At the HSE06 level, In2O3 (Pbcn) shows a volume of 12.3 Å³/atom. Experimentally, In2O3 (R-3c) has a volume of 12.61 Å³/atom (diffraction).

According to r2SCAN+rVV10, TaCoSi (Pnma) has a shear modulus of 154 GPa and a tensile modulus of 385 GPa.

According to r2SCAN, a (110)-oriented surface of G-phase Ti6Co7Al16 has a surface formation energy of 2.03 J/m².

At the r2SCANh level, LuWO4 (P2/c) shows a calculated bandgap of 1.28 eV.